Computed values

tetragonal Ra₄TiO₆ (radium titanium oxide) (No. 139) / r2SCANh / magnetization M 0.0 μ_B/atom
Zn25Be2S26 (Imm2) / r2SCAN meta-GGA / magnetization M 0.0 μ_B/atom
rhombohedral Ni₃S₂ / r2SCAN meta-GGA / magnetization M 0.0 μ_B/atom
monoclinic RhIn₃₁Sb₃₂ (rhodium indium antimonide) (No. 8) / r2SCAN+rVV10 / magnetization M 0.0 μ_B/atom
orthorhombic ordered InSb₀.₂₅As₀.₇₅ (No. 31) / r2SCAN+rVV10 / magnetization M 0.0 μ_B/atom
tetragonal AsHf₃N₃ (No. 136) / r2SCAN meta-GGA / magnetization M 0.0 μ_B/atom
hexagonal Ta₂C (tantalum carbide) (No. 186) / DFT (PBEsol) / magnetization M 0.0 μ_B/atom
trigonal Al₃AsS₂Si₂ (No. 156) / HSE06 hybrid DFT / magnetization M 0.0 μ_B/atom
WMoN4H4 (P-6m2) / r2SCAN+rVV10 / magnetization M 0.0 μ_B/atom
Zr8TiTa3Pd32Al14 (Cmm2) / r2SCAN meta-GGA / magnetization M 0.0 μ_B/atom
AgPbAuO2 (C2/c) / r2SCAN meta-GGA / magnetization M 0.0 μ_B/atom
tetragonal Hf₆Pd₈Al₃Sn₃ intermetallic (No. 115) / r2SCAN meta-GGA / magnetization M 0.0 μ_B/atom
tetragonal V₂W₁₀N₁₃ (vanadium tungsten nitride) (No. 139) / r2SCAN meta-GGA / magnetization M 0.0 μ_B/atom
cubic perovskite FeO₃Sr (No. 221) / r2SCAN+U / magnetization M 0.8 μ_B/atom; vs expt.: saturation moment per atom 0.7 μB (in a saturating field, 4 K, pulsed-field magnetization along [111])
orthorhombic Ni₂TlPb₂Bi₄ intermetallic (No. 31) / r2SCAN meta-GGA / magnetization M 0.0 μ_B/atom
Sr2FeTiO6 (P4/mmm) / r2SCANh (remark: the magnetic order is undecided) / magnetization M 0.4 μ_B/atom
cubic YTa₂₆C₂₇ (yttrium tantalum carbide) (No. 225) / r2SCAN meta-GGA / magnetization M 0.0 μ_B/atom
trigonal Ti₅Mo₂Zn₂C₆ (titanium molybdenum zinc carbide) (No. 164) / r2SCAN meta-GGA / magnetization M 0.0 μ_B/atom
orthorhombic Ca₃Ag₃Zn₈ intermetallic (No. 71) / r2SCAN meta-GGA / magnetization M 0.0 μ_B/atom
tetragonal As₄KLi₂Mn₄Rb (No. 129) / r2SCAN meta-GGA / magnetization M 0.0 μ_B/atom
CsDyO2 (P63/mmc) / HSE06 hybrid DFT (remark: 4f moments left out) / magnetization M 0.0 μ_B/atom
tetragonal BaAl₃Si (barium aluminum silicide) (No. 129) / r2SCAN meta-GGA / magnetization M 0.0 μ_B/atom
RbSrAuTe (P4/mmm) / r2SCAN meta-GGA / magnetization M 0.0 μ_B/atom
Ga2SiO5 (P21/m) / HSE06 hybrid DFT / magnetization M 0.0 μ_B/atom